Simulation summary

Q: What does HSE06 hybrid DFT give for SnAsO4F in C2/m?
A: The calculated E_gap is 4.3 eV.

Q: What does AM05 give for TeSe in P1?
A: The formation energy per atom is 0.0 eV/atom.

Q: What does PET-OMat-S (machine-learned potential) give for the ruthenium zinc phosphide Ru6Zn5P in Immm?
A: The formation energy per atom is 0.0 eV/atom.

Task: estimate the GGA-PBEsol result for stishovite (silicon(IV) oxide).
Answer: mass density 4.228 g/cm3, mean nearest-neighbor separation 1.768 Å, unit-cell parameter a 4.194 Å, cell length c 2.683 Å and shortest interatomic distance involving Si 1.768 Å
When SiO2 (P42/mnm) is measured, the density is 4.28 g/cm³ (stishovite, ambient conditions) and a = 4.179, c = 2.665 Å (powder).